LAK predicts that VTa2Si6 [No. 69] has a DOS within ~0.2 eV of E_F of 0.306 states/eV per atom.
In the lab, unstrained AuCu (tetra-auricupride, P4/mmm) shows a density of 15.03 g/cm³. PBE gives AuCu I (-2% biaxial strain in the (001) plane) a D_calc of 14.53 g/cc, an average nearest-neighbor distance of 2.727 Å and a shortest Cu–neighbor distance in the first coordination shell of 2.727 Å.
PBE+D3(BJ) gives Mg2GeHgO4 [No. 160] a DOS within ~0.2 eV of E_F of 0.251 states/eV per atom.
PBEsol0 predicts that Hg5Se4Te [I-4m2] has a calculated lowest direct band-gap energy E_dir of 0.424 eV.
PET-OMat-S (machine-learned potential) gives SnGeSb4Se8 [No. 8] (-3% biaxial strain in the (010) plane) a ΔE vs. the undeformed cell of 9.994 meV atom⁻¹ and an average in-plane normal stress (+ tensile, − compressive) of -2.039 GPa.
PBE+D3 gives AlBNAs [No. 187] a mean atomic volume of 15.7 A^3/atom.
HSE06 predicts that lithium hydride [No. 225] (remark: doubtful: the k-points may have missed a band edge, or a crossing of bands) has a calculated lowest direct band-gap energy E_dir of 3.993 eV.
GFN1-xTB (tight binding) predicts that Pb5CdTe6 [C2/m] (+3% uniaxial strain along [010]) has a mean atomic volume of 30.3 A^3/atom.
PBEsol predicts that a nanosheet of VSSe (on the lattice of TiSSe) (remark: doubtful) has an E_vac − E_F of 5.23 eV.
PET-OMat-S (machine-learned potential) predicts that MnFeNi2 [Pmmm] (-1% biaxial strain in the (100) plane) has a ΔE vs. the undeformed cell of 2.055 meV atom⁻¹ and an average in-plane normal stress (+ tensile, − compressive) of -2.768 GPa.
RPBE gives CrZrF6 [No. 225] a net magnetic moment μ of 0.50 Bohr magnetons per atom.
PBE gives InGaO3 [Cm] (+3.6% biaxial strain in the (001) plane) (remark: doubtful) a directionally averaged hole effective mass (harmonic mean) of 0.644 m_0.
LDA (VWN) gives metallic silver [No. 166] a DOS within ~0.2 eV of E_F of 0.277 states/eV per atom and an average band velocity magnitude at E_F of 12.91 10⁵ m/s.
vdW-DF gives Ag3In [No. 164] a calculated bandgap energy of 0.00 eV.
PBE predicts that GaAlPSb [R3m] has a mean atomic volume of 25.6 A^3/atom.
PBE+D4 gives a nanosheet of CaZnCl4 (+1.5% biaxial strain in its plane) a CBM depth below vacuum of 3.99 eV.
r²SCAN+D3(BJ) predicts that WAsI [No. 6] (-4.5% biaxial strain in the (001) plane) has a mean atomic volume of 21.9 A^3/atom.
HSE06@PBE predicts that HfZrN2F2 [P-4m2] (+1% uniaxial strain along [110]) has a calculated bandgap energy of 5.06 eV.
PBE predicts that M-yttrium orthotantalate (remark: doubtful: it includes the strain energy of another functional's geometry) has an energy relative to the P2/c phase of 3.99 meV atom⁻¹.
HSE06 gives YSc2N3 [No. 63] (-0.75% uniaxial strain along [010]) a calculated bandgap energy of 1.55 eV.
LAK gives CuAu-I-type platinum manganese (remark: doubtful: it relaxed to a cell whose proportions differ from the given one's by over 8%) a ΔH_f of -0.77 eV per atom.
LDA predicts that Sn4Hf3GeN8 [No. 6] has an a-axis length of 5.339 Å, a cell parameter along the b axis of 5.838 Å, a c-axis length of 7.944 Å, a D_calc of 8.014 g/cc, an average nearest-neighbor distance of 2.015 Å and an interaxial angle β in the conventional cell of 90.53 °.
rigid-ion Morse (force field) predicts that ordered Ge0.25Si0.75O2 [No. 160] has a mean atomic volume of 17.9 A^3/atom.
r2SCAN gives ScAs [Fm-3m] (on the lattice of YAs) a Poisson's ratio (Hill) of 0.148, a polycrystalline longitudinal elastic wave velocity v_l of 4.731 km/s, a shear sound speed (polycrystalline) of 3.042 km/s and a Debye temperature derived from elastic moduli of 341.4 K.
PBEsol predicts that ScTaFe2 [No. 225] has a bulk modulus K of 198 GPa.
PBEsol gives a sheet of AlN an ionisation energy of 5.42 eV.
PBEsol predicts that Ru2Co5Ni [No. 123] (on the lattice of Fe2Co5Ni) has an average nearest-neighbor distance of 2.428 Å and a mean distance between the ruthenium site and the 12 closest atoms of 2.497 Å.
PBE predicts that BaAg2ZrTe4 [No. 35] (at 1 GPa) has a mean atomic volume of 34.1 A^3/atom.
PBE+D3(BJ) predicts that ordered SnS1.75Se0.25 [No. 156] has a mean atomic volume of 22.9 A^3/atom.
In experiments on HgGa2Se4 (I-4), the bulk modulus is 39 GPa (powder, high-pressure XRD to 13.2 GPa in methanol-ethanol). PET-OMat-S (machine-learned potential) gives defect chalcopyrite mercury selenogallate a bulk modulus K of 31 GPa.
PBE gives LiTlSn2As4 [No. 82] (at 3 GPa) an a-axis length of 6.027 Å, a c-axis length of 11.81 Å, a D_calc of 5.794 g/cc, an average nearest-neighbor distance of 2.517 Å and a mean distance between the thallium site and the 4 closest atoms of 2.704 Å.
PET-MAD-S 1.6 (machine-learned potential) gives Al3PAsSb [No. 156] a ΔH_f of -0.48 eV per atom.